Computed values

| Compound | Space group | System | experimental value | Functional | Remark | Result |
|---|---|---|---|---|---|---|
| SnHfSr2O6 | I4/m | - | - | DFT-r2SCAN | doubtful | m_h* (harmonic average over directions) 2.057 m_0 |
| Co3Mg2O5 | I-4m2 | - | - | rigid-ion Morse (force field) | - | volume per atom 12.1 Å³/atom |
| Al2GaAs2Sb | P3m1 | - | - | DFT (LDA) | - | volume per atom 24.4 Å³/atom |
| ordered SnS0.6Se1.4 | Cm | +2.4% biaxial strain in the (010) plane, other dimensions held | - | B3LYP | - | calculated E_gap 1.62 eV |
| Bi2Co3S2 | C2/m | - | - | WC | - | average DOS within approximately ±0.4 eV of the Fermi level 0.706 states/eV per atom; DOS spin polarization near E_F -12.66 %; largest local spin magnetic moment μ_spin 0.422 μB |
| CrSb2 | Pnnm | - | volume = 22.59 Å³/atom (diffraction) | DFT-PBEsol | - | volume per atom 21.4 Å³/atom |
| L10 NiFe | P4/mmm | -2.4% biaxial strain in the (001) plane | - | DFT-PBEsol | - | out-of-plane strain ε_⊥ for the (001) orientation 2.353 % |
| GeBiInTe4 | - | sheet | - | PET-OMat-S (machine-learned potential) | without LO-TO splitting | top zone-centre optical mode 153 cm^-1 |
| ordered InP0.375As0.625 | Pm | Pm order with 46% unlike pairs | - | GFN1-xTB (tight binding) | - | minimum optical phonon frequency ω_min at the Γ point (imaginary modes negative) 16.81 cm^-1 |
| ZrLa2N2S2 | P-6m2 | - | - | PET-MAD-S 1.6 (machine-learned potential) | without LO-TO splitting | top zone-centre optical mode 486 cm^-1 |
| SrBaZr2O6 | P4/mmm | +1.5% uniaxial strain along [100] | - | DFT-r2SCAN | - | unit-cell parameter c 8.332 Å; density 5.679 g/cm^3; avg. NN distance r_NN 2.256 Å; min. Ba–1NN distance 2.972 Å; longest Ba–neighbour distance in the first coordination sphere 3.006 Å; mean ε_trans -0.292 % |
| rammelsbergite (NiAs2) | - | +2.4% biaxial strain in the (001) plane | - | DFT-PBE | - | average DOS within approximately ±0.2 eV of the Fermi level 0.439 states/eV per atom; E_strained − E_unstrained 10.89 meV/atom; average of the two in-plane principal stresses (tension taken as positive) 3.960 GPa |